First-principles data

At the HSE06 level, YHfAg [No. 11] shows an average volume per atom of 23.7 Å3/atom.
At the r²SCAN level, SrFe₂Sb₂ [No. 164] (in the SrMn₂Sb₂ lattice) (remark: doubtful: it relaxed to a cell whose proportions differ from the given one's by over 8%) shows a net spin moment of 1.48 Bohr magnetons per atom.
At the rVV10 level, AlB₂N₂P [No. 156] shows an average DOS within approximately ±0.4 eV of the Fermi level of 0.067 states/eV per atom.
According to PET-OMAD-S (machine-learned potential), Y₆Zn₄InGa [No. 12] has a lowest ω_opt(Γ) (< 0 if imaginary) of 64.34 cm⁻¹.
At the r²SCAN level, InN [F-43m] (-1% uniaxial strain along [110]) shows an average volume per atom of 15.6 Å3/atom. In the lab, unstrained InN (P63mc) shows a volume of 15.39 Å³/atom (diffraction).
At the PBEsol level, CsCuC2 [P4/mmm] (on the lattice of RbCuC2) shows a calculated band gap of 1.28 eV.
At the PBEsol level, La₂PtNiZn₄ [No. 38] shows a room-temperature resistivity of 34.9 micro-ohm cm.
According to rVV10, YHBrI [No. 186] has a harmonic average of the effective mass of holes over crystal directions of 0.928 m₀, a Hill-averaged shear modulus GH of 17.05 GPa, a VRH Young's modulus of 43.03 GPa, a C11 of 88.53 GPa and a C12 of 23.91 GPa.
According to r²SCAN, Zr₄Nb₄AlGa₃ [No. 38] has a formation energy of -0.47 eV per atom.
According to r²SCAN, Si [No. 65] has an average DOS within approximately ±0.4 eV of the Fermi level of 0.342 states/eV per atom and a highest Γ-point phonon frequency of the simulation cell of 343.8 cm⁻¹.
According to r2SCAN+rVV10+SOC, Ru₂Al₃ [No. 139] (+1% uniaxial strain parallel to [100]) has an average DOS within approximately ±0.2 eV of the Fermi level of 0.245 states/eV per atom, an E_strained − E_unstrained of 1.158 meV per atom and a uniaxial stress σ (positive in tension) of 2.759 GPa.
According to r2SCAN+rVV10, MgCdZn₂O₄ [No. 25] has a ΘD (elastic) of 357.5 K.